First-principles data

At the GGA-PBE level, TaNb2WC2 (P3m1) (-3% biaxial strain in the (0001) plane) shows an εzz (z normal to the (0001) plane) of 1.940 %.
According to rVV10, GeBi3SbSe7 (No. 156) has a density ρ of 6.668 g/cm³, a mean nearest-neighbour distance of 2.907 angstrom, an a of 4.182 angstrom, a c of 22.59 angstrom and a mean distance between the Se site and its first-shell neighbors of 2.982 angstrom.
At the GGA-PBEsol level, ordered CdS0.5Se0.5 (No. 156) (+3% (11-20) biaxial strain, out-of-plane dimension fixed) shows an E_strained − E_unstrained of 16.08 meV atom⁻¹ and an average in-plane stress (tensile positive) of 3.315 GPa.
At the optB88-vdW level, Ge2SSe (R-3m) shows a heat of formation of -0.36 eV per atom.
At the GGA-PBE level, In7P6As (No. 44) shows an a of 4.235 angstrom, a b of 29.64 angstrom, a c of 5.982 angstrom, a density ρ of 4.708 g/cm³, a mean nearest-neighbour distance of 2.584 angstrom and a minimum distance from P to its nearest neighbors of 2.575 angstrom.
At the r²SCAN level, a nanosheet of W2MoS3Se3 (+3.6% in-plane uniaxial strain perpendicular to the shortest lattice vector, other dimensions fixed) shows a mean nearest-neighbour distance of 2.457 angstrom, a distance between the outermost atomic planes of 3.355 angstrom, a minimum distance from Se to its nearest neighbors of 2.533 angstrom and a maximum first-shell bond length around selenium of 2.579 angstrom.
At the r²SCAN level, wurtzite zinc sulfide (No. 186) (starting from the wurtzite structure) shows a volume of 19.6 A^3/atom. Measurements on it find a volume of 19.81 Å³/atom (diffraction).
According to GGA-PBEsol, cesium sodium selenide (CsNaSe) (No. 216) has a heat of formation of -0.92 eV per atom.
According to GGA-PBEsol, delafossite PdCoO2 (R-3m) (-3% uniaxial strain along [1-100]) has a mean Fermi speed of 5.082 10⁵ m/s, an E_strained − E_unstrained of 7.498 meV atom⁻¹ and a longitudinal stress in uniaxial tension (+) or compression (−) of -7.819 GPa.
At the SevenNet-l3i5 (machine-learned potential) level, Pt3PdGeSi3 (Pm) (-2% uniaxial strain along [100]) shows a volume of 15.7 A^3/atom.
According to GGA-PBE, Zr2AlC MAX phase (No. 194) has a volume of 17.4 A^3/atom.
According to r²SCAN, ordered PbS0.5Se0.5 (No. 166) (constrained to the Hg2SSe lattice) has a mean nearest-neighbour distance of 2.802 angstrom and an average nearest-neighbor distance at the 6-coordinate Pb site of 2.822 angstrom.
According to GGA-PBEsol, ZrGe2 (Cmcm) (+2.4% uniaxial strain along [100]) has a N(E) within ~0.2 eV of EF of 0.266 states/eV per atom, an E_strained − E_unstrained of 4.842 meV atom⁻¹ and a longitudinal stress in uniaxial tension (+) or compression (−) of 3.729 GPa.
According to SevenNet-0 (machine-learned potential), chalcopyrite zinc tin antimonide (+2.4% biaxial strain parallel to (001)) has an E_strained − E_unstrained of 3.899 meV atom⁻¹ and an average in-plane stress (tensile positive) of 0.801 GPa.
At the r²SCAN level, lead cadmium selenide (PbCdSe2) (No. 166) (+3% biaxial strain parallel to (0001)) shows an a of 4.311 angstrom, a c of 39.98 angstrom, a density ρ of 7.395 g/cm³, a mean nearest-neighbour distance of 2.970 angstrom, a minimum distance from Se to its nearest neighbors of 2.902 angstrom and a maximum first-shell bond length around selenium of 3.085 angstrom.
According to MACE-MPA-0 (machine-learned potential), lanthanum scandate (LaScO3) (No. 10) has a volume of 14.3 A^3/atom. When LaScO3 (Pnma) is measured, the volume is 13.31 Å³/atom (diffraction).